Simulation summary

HSE06@PBE predicts that Sn3SiGe5C9 (P31m) (-2% biaxial strain in the (0001) plane) has a calculated band gap of 1.8 eV.
MS2 gives TiSrSi2 (Pmc21, No. 26) (at 8 GPa) a calculated band gap of 0.0 eV.
HSE06@PBE predicts that a freestanding sheet of ZnSnTe2 (-1.5% biaxial strain in its plane) has a calculated band gap of 1.5 eV.
r2SCAN+rVV10 gives W2SSe3 (P3m1) a calculated band gap of 1.0 eV.
PBE gives W3TaN4 (P-3m1, No. 164) a calculated band gap of 0.0 eV.
B3LYP predicts that Al4NPAs2 (R3m, No. 160) (at 9 GPa) has a calculated band gap of 1.0 eV.
r2SCAN+rVV10 gives V2WMo2C5 (R-3m) a calculated band gap of 0.0 eV.
r2SCAN gives TiSnSi2O8 (Pmmn) a calculated band gap of 2.2 eV.
PBE predicts that half-Heusler NbRuSb (F-43m) has a calculated band gap of 0.4 eV.
HSE06@PBE predicts that MgCd5Se3Te3 (P3m1) (-0.5% uniaxial strain along [0001]) has a calculated band gap of 1.1 eV.
PBEsol gives Nb2Ru4CuAl3 (Amm2) (+1.6% biaxial strain in the (010) plane) a calculated band gap of 0.0 eV.
PBE gives InGaP2 (P3m1) (at 6 GPa) a calculated band gap of 0.8 eV. In the lab, InGaP2 (phase not stated) shows a band gap of 1.83 eV (p-type).
PBE predicts that WNb3Mo2C3 (P3m1) has a calculated band gap of 0.0 eV.
PBE+D3(BJ) gives InSbNP (P3m1, No. 156) a calculated band gap of 0.3 eV.
WC gives BiCoTi (F-43m, No. 216) a calculated band gap of 0.9 eV.
PBEsol gives Ge3Si3N8 (C2, No. 5) (+1% biaxial strain in the (010) plane) a calculated band gap of 2.6 eV.
r2SCAN gives MnP-type FeAs (Pnma, No. 62) (at 20 GPa) a calculated band gap of 0.0 eV. Experiment gives FeAs (Pnma) at ambient pressure a band gap of 0 eV (metallic, no gap).
PBE predicts that VMnSr2O6 (Pmm2, No. 25) (on the lattice of Ba2MnVO6) has a calculated band gap of 0.0 eV.
PBEsol gives CoPt (Pm-3m) a calculated band gap of 0.0 eV. As measured, CoPt (P4/mmm) has a band gap of 0 eV (metallic, no gap).
r2SCAN+D3(BJ) predicts that CdGeNAs (P3m1, No. 156) (on the lattice of CdGeNSb) has a calculated band gap of 0.0 eV.
HSE06@PBE predicts that γ-GaSe (R3m, No. 160) (-1.2% biaxial strain in the (0001) plane) has a calculated band gap of 2.0 eV. As measured, unstrained GaSe (R3m) has a band gap of 2.1 eV (Photoluminescence).
PBE0@PBE predicts that SnGeN2 (Ima2, No. 46) (-1.5% biaxial strain in the (010) plane) has a calculated band gap of 1.8 eV.
HSE03 gives GeSi3 (R3m, No. 160) a calculated band gap of 0.9 eV.
PBE0@PBE predicts that SnHfLaNaO6 (I-4, No. 82) (+0.8% uniaxial strain along [110]) has a calculated band gap of 6.9 eV.